Computed values

Q: What does DFT (PBEsol) give for Ce2N2Se [P-3m1] (-3% biaxial strain in the (0001) plane, other dimensions held) (remark: without LO-TO splitting)?
A: The top zone-centre optical mode is 459 1/cm.

Q: What does SOGGA give for SrCaHf3O8 [Cm, #8] (remark: doubtful: it includes the strain energy of another functional's geometry)?
A: The enthalpy of formation is -3.41 eV atom⁻¹.

Q: What does HSE06 hybrid DFT give for Mg2CdZnTe4 [R3m, #160]?
A: The calculated smallest direct gap is 2.062 eV.

Q: What does r2SCAN meta-GGA give for HfPdGe [P-6m2]?
A: The enthalpy of formation is -0.74 eV atom⁻¹.

Measurements on MnPt (P4/mmm) find a = 2.83, c = 3.66 Å (diffraction).
Q: What does r2SCAN meta-GGA give for MnPt [P4/mmm]?
A: The ρ is 14.05 g/cc, the nearest-neighbor distance averaged over all atoms is 2.717 Å, the lattice parameter a is 2.842 Å, the lattice parameter c is 3.658 Å and the ⟨d⟩ from the Pt site to its 12 NNs is 2.759 Å.

Q: What does DFT (PBEsol) give for Cs2Sn2Br2Cl3I [Amm2, #38] (remark: doubtful: the cell and its end members may not have kept one structure)?
A: The energy relative to the composition-weighted average of Cs2Sn2Cl5I and Cs2Sn2Br5I in their Amm2 forms is -2.067 meV per atom.

Task: estimate the r2SCAN meta-GGA result for Ca2PdAu [Amm2, #38].
Answer: cell volume per atom 24.3 Å^3/atom

In experiments on unstrained BaTiS3 (hexagonal room-temperature phase, P63cm), the highest zone-centre phonon is 385 cm⁻¹ (300 K, polarized Raman).
Q: What does PET-OMAD-S (machine-learned potential) give for BaTiS3 [C2/m, #12] (at the lattice parameters of BaHfS3) (remark: without LO-TO splitting)?
A: The top zone-centre optical mode is 354 1/cm.

Task: estimate the DFT (PBEsol) result for SrCd2Ag3 [P6/mmm, #191].
Answer: lowest Γ-point phonon frequency excluding acoustic modes (imaginary reported as negative) 20.47 1/cm, e-ph resistivity at 300 K (I ∥ ab) 13.25 μΩ-cm, c-axis electron-phonon resistivity at 300 K 6.491 μΩ-cm, λ_ep 0.319 and electronic mean free path at T = 300 K 13.61 nm

Q: What does HSE06 hybrid DFT give for L10 PtPd?
A: The cell volume per atom is 14.9 Å^3/atom.

Q: What does SevenNet-0 (machine-learned potential) give for BaSrN6Cl2 [Pm, #6]?
A: The bulk elastic modulus is 32 GPa.

Q: What does r2SCAN meta-GGA give for ReRh2 [Immm, #71]?
A: The cell volume per atom is 13.9 Å^3/atom.

Q: What does HSE12s+SOC give for ZrAuZn4 [P6/mmm] (+1.6% biaxial strain in the (11-20) plane, other dimensions held)?
A: The N(E) within ~0.2 eV of E_F is 0.375 states/eV per atom.

Q: What does LMBJ give for Be2ZnSe2Te [I-4m2, #119]?
A: The conduction-band effective mass is 0.43 m₀.

Task: estimate the HSE06 hybrid DFT result for YScCO [P63mc, #186].
Answer: calculated E_gap 2.16 eV

Q: What does PET-OMat-S (machine-learned potential) give for HfNbAsP [P63mc, #186]?
A: The C44 is 123.8 GPa, the Hill-averaged Poisson ratio is 0.277, the polycrystalline longitudinal elastic wave velocity v_l is 5.375 km s⁻¹, the isotropic aggregate V_S is 2.986 km s⁻¹ and the Debye temperature Θ_D from the average sound velocity is 376.9 K.

Task: estimate the r2SCAN meta-GGA result for Mg2Cd2ZnS5 [I-4m2].
Answer: directionally averaged hole effective mass (harmonic mean) 0.588 m₀

Task: estimate the rVV10 result for TaGaSeCl4 [C2].
Answer: cell volume per atom 26.8 Å^3/atom

Task: estimate the rVV10 result for Pb2Sn3HgSe6 [Cm, #8] (remark: doubtful: it includes the strain energy of another functional's geometry).
Answer: enthalpy of formation -0.42 eV atom⁻¹

Measurements on Ni3C (R-3c) find a = 4.553, c = 12.92 Å (rhombohedral, hexagonal axes). Measurements on Ni3C (trigonal, R-3c) find a density of 7.957 g/cm³.
Q: What does r2SCAN meta-GGA give for Ni3C [R-3c, #167]?
A: The lattice parameter a is 4.550 Å, the lattice parameter c is 12.83 Å, the ρ is 8.148 g/cc and the nearest-neighbor distance averaged over all atoms is 1.867 Å.

In the lab, unstrained MoPt2 (Immm) shows a volume of 15.06 Å³/atom (diffraction).
Task: estimate the MEAM (force field) result for MoPt2 [Immm, #71] (-1% uniaxial deformation along [010]).
Answer: cell volume per atom 14.8 Å^3/atom

In experiments on AgAlO2 (P63/mmc), the volume is 11.09 Å³/atom (diffraction).
Task: estimate the r2SCAN meta-GGA result for AgAlO2 [I-42d, #122].
Answer: cell volume per atom 12.7 Å^3/atom

Task: estimate the r2SCAN meta-GGA result for Cs2CaMg2S4 [C2/m].
Answer: conduction-band effective mass 0.32 m₀

Task: estimate the rev-vdW-DF2+SOC result for HfAl2Mn3 [P4/mmm, #123] (remark: doubtful: the result may owe much to the strain of another method's geometry).
Answer: maximum site-projected spin moment 2.648 μB

Task: estimate the r2SCAN-L result for Al6NP5 [P3m1, #156].
Answer: conduction-band effective mass 0.29 m₀

Task: estimate the r2SCAN+rVV10 result for CaScPt2Ga2 [P-3m1, #164] (at the lattice parameters of SrScPt2Ga2).
Answer: N(E) within ~0.2 eV of E_F 0.578 states/eV per atom

Q: What does DFT (PBEsol) give for CdBe3Se3Te [R3m, #160] (remark: without LO-TO splitting)?
A: The top zone-centre optical mode is 534 1/cm.

Task: estimate the r2SCAN meta-GGA result for Mg2Zn3CdS2Se4 [P1, #1] (-4.5% (100) biaxial strain, out-of-plane dimension fixed).
Answer: calculated smallest direct gap 2.584 eV

Task: estimate the DFT (PBEsol) result for Ca3Y [Pm-3m, #221].
Answer: lowest Γ-point phonon frequency excluding acoustic modes (imaginary reported as negative) 115.2 1/cm, λ_ep 0.773 and electronic mean free path at T = 300 K 2.639 nm

Task: estimate the OFR2 result for Hg4SeTe3 [R-3m] (remark: doubtful: it includes the strain energy of another functional's geometry).
Answer: enthalpy of formation -0.07 eV atom⁻¹

Q: What does MACE-MPA-0 (machine-learned potential) give for Ga2Te5 [I4/m, #87] (+1.5% uniaxial deformation along [100])?
A: The cell volume per atom is 33.2 Å^3/atom.

Q: What does r2SCAN meta-GGA give for HfNb2RuN4 [P3m1, #156]?
A: The N(E) within ~0.2 eV of E_F is 0.268 states/eV per atom.